Simulation summary

We ran MACE-MPA-0+D3(BJ) (machine-learned potential) on c-BN and found that its volume is 5.9 Å³ per atom. When it is measured, the volume is 5.91 Å³/atom (diffraction).
When Cs4TeSe5 (space group Cm) is calculated with PET-OMAD-S+D3(BJ) (machine-learned potential), the volume is 33.0 Å³ per atom.
We ran HSE06 on rhombohedral ordered Cs0.25Rb0.75Au (space group R-3m, No. 166) and found that its volume is 38.3 Å³ per atom.
We ran PBEsol on IrNiPd4 (space group Amm2) and found that its volume is 13.9 Å³ per atom.